DFT (r2SCAN) gives AgGa₄InS₄Se₄ [P4̄2m] (+2.25% shear deformation between [110] and [001]) a calculated electronic band gap of 0.78 eV.

optB88-vdW gives Hf₂SSe₅Zr [P3m1] (under an applied pressure of 0.5 GPa) a calculated electronic band gap of 0.39 eV.

hybrid DFT (HSE06) predicts that B3 MgTe has a calculated electronic band gap of 3.27 eV. Experimentally, it has a band gap of 3.6 eV.

DFT (LDA) gives Cd2Mg2SeS3 [C2] a calculated electronic band gap of 1.71 eV.

HSE06+D3(BJ) predicts that Ga2Al2Te5Se [Cm] has a calculated electronic band gap of 1.17 eV.

DFT (r2SCAN) gives Br₄Cs₃Fr [Cmmm] (-2.25% biaxial strain in (010), no Poisson relaxation) a calculated electronic band gap of 4.82 eV.

HSEsol predicts that Ni2S [Cmcm] has a calculated electronic band gap of 0.00 eV.

HSE12s+SOC gives MoNbW₂ [Fm3̄m] a calculated electronic band gap of 0.00 eV.

PBE0 gives Cd2Mg3S2Te3 [R3m] a calculated electronic band gap of 2.16 eV.

DFT (r2SCAN) gives Pb₂S₂Se₃Zn₃ [R3m] a calculated electronic band gap of 0.93 eV.

hybrid DFT (HSE06) gives VNb2TaC4 [Pmm2] (on the lattice of TiNb2TaC4) a calculated electronic band gap of 0.00 eV.

PBE0 gives Mg₆SeTe₅ [R3] a calculated electronic band gap of 3.83 eV.

HSEsol gives ordered Ge₀.₇₅Sn₀.₂₅Te [R3̄m] a calculated electronic band gap of 0.36 eV.

DD-PBE0 predicts that β-F₂Kr (under an applied pressure of 1 GPa) has a calculated electronic band gap of 6.93 eV.

mBJ gives Al₃AsPSb [Cm] (under an applied pressure of 1 GPa) a calculated electronic band gap of 1.46 eV.

SCAN+rVV10 predicts that In₂S [Cmcm] has a calculated electronic band gap of 0.00 eV.

DFT (PBEsol) gives Al3BN2Sb2 [P3m1] a calculated electronic band gap of 0.00 eV.

hybrid DFT (HSE06) predicts that CdNaO₄P [I4̄] has a calculated electronic band gap of 4.92 eV.

DFT (LDA) predicts that At₂Cl₂Cs₂Pb [I4/mmm] (uniaxially strained by -2% along [110]) has a calculated electronic band gap of 1.78 eV.

DFT (PBEsol) gives SZr [P4/nmm] a calculated electronic band gap of 0.00 eV. Experiment gives SZr (NaCl type, Fm-3m) a band gap of 0 eV (a metal, no gap).

HSE06+D3(BJ) predicts that F₈MgNbO₂V [Cm] (under uniaxial strain of +3.6% in the [100] direction, other dimensions fixed) has a calculated electronic band gap of 4.80 eV.

evGW0@r2SCAN gives ordered Cs₀.₂₅Rb₀.₇₅Br₀.₇₅I₀.₂₅ [Amm2] a calculated electronic band gap of 6.58 eV.

DFT (r2SCAN) predicts that ordered Sr₀.₅Ca₀.₅YAu₂Zn₂ [C2/m] (under biaxial strain of +1.2% in the (001) plane) has a calculated electronic band gap of 0.00 eV.

PBEsol+DMFT gives Co₄Pt₅ [I4/mmm] a calculated electronic band gap of 0.00 eV.